First-principles data

* PdPtMgSi in F-43m, no. 216: SevenNet-l3i5 (machine-learned potential) formation energy -0.62 eV/atom
* MgB2C2 in Pnnm, no. 58: DFT (PBEsol) formation energy -0.15 eV/atom
* Ge7C3 in Imm2, no. 44: PET-MAD-S 1.6 (machine-learned potential) formation energy 0.51 eV/atom
* MoWTa2 in P4mm, no. 99: PET-MAD-S 1.6 (machine-learned potential) formation energy -0.09 eV/atom
* SnMg4SiO8 in P3m1, no. 156: DFT-LDA formation energy -2.88 eV/atom
* MgInBr2Cl in P4/mmm: SevenNet-0 (machine-learned potential) formation energy -1.31 eV/atom
* Cd3AgLa2 in P-6m2, no. 187: PBEsol+SOC (remark: doubtful: it includes the strain energy of another functional's geometry) formation energy -0.35 eV/atom
* Sn6SiGe3 in R3m, no. 160: DFT (r2SCAN) formation energy 0.07 eV/atom
* Cu4LiRh in F-43m, no. 216: vdW-DF-cx formation energy 0.09 eV/atom
* 1T-tin diselenide in P-3m1, no. 164: PBEsol+D3(BJ) formation energy -0.38 eV/atom [observed: formation enthalpy = -120 kJ/mol (298 K, thermochemical tables)]
* W2Ti in Fd-3m, no. 227: hybrid DFT (HSE06) (remark: doubtful: it includes the strain energy of another functional's geometry) formation energy 0.05 eV/atom
* Al2NiRh in Cm, no. 8: DFT (r2SCAN) formation energy -0.78 eV/atom
* Cd4SSeTe2 in Pmm2: DFT (r2SCAN) (remark: doubtful: it includes the strain energy of another functional's geometry) formation energy -0.50 eV/atom
* GaZnMg in P6_3/mmc, no. 194: hybrid DFT (HSE06) formation energy -0.10 eV/atom
* HgSbAs in P3m1: RPA@r2SCAN formation energy 0.08 eV/atom
* Ta2MgC in R3m, no. 160: hybrid DFT (HSE06) (remark: doubtful: it includes the strain energy of another functional's geometry) formation energy -0.40 eV/atom
* TlLiS in P4/nmm, no. 129: rev-vdW-DF2 formation energy -0.90 eV/atom
* BiBaLi2P in I4mm, no. 107: revTPSS (remark: doubtful: it includes the strain energy of another functional's geometry) formation energy -0.76 eV/atom
* AlGa3Ca in I4mm, no. 107: DFT (PBEsol) formation energy -0.34 eV/atom
* manganese ditelluride (MnTe2) in P6_3/mmc, no. 194: DFT-LDA (remark: not the ground state; doubtful: it includes the strain energy of another functional's geometry) formation energy 0.07 eV/atom [observed: MnTe2 (Pa-3): formation enthalpy = -0.4308 eV/atom (powder, 298 K, EMF with liquid electrolyte)]
* HfTi2Sb in P4/mmm, no. 123: MS-PBEl (remark: doubtful: it includes the strain energy of another functional's geometry) formation energy -0.36 eV/atom
* NbTaSrBa3O9 in P3m1, no. 156: hybrid DFT (HSE06) formation energy -3.04 eV/atom
* BTaO4 in I41/amd: DFT (PBEsol) formation energy -2.83 eV/atom
* Al3CuPdNiZr3 in P-6, no. 174: DFT (r2SCAN) formation energy -0.66 eV/atom
* HfRh2Cu in Fm-3m: optB86b-vdW formation energy -0.61 eV/atom
* LiNi2Sb in Fm-3m: MS2 (remark: doubtful: it includes the strain energy of another functional's geometry) formation energy -0.28 eV/atom
* Ag3Y2Ba in P4/mmm, no. 123: hybrid DFT (HSE06) formation energy -0.27 eV/atom
* Ag2TiZrSi4 in P4mm, no. 99: r2SCAN+SOC formation energy -0.27 eV/atom
* GaZrSc in I4mm, no. 107: AM05 formation energy -0.41 eV/atom
* Sb2Te2Se in Immm, no. 71: r2SCAN+SOC formation energy -0.10 eV/atom
* kesterite silver zinc tin sulfide: PBEsol+D3(BJ) formation energy -0.44 eV/atom
* AlRh2Li in Fm-3m, no. 225: optB86b-vdW formation energy -0.64 eV/atom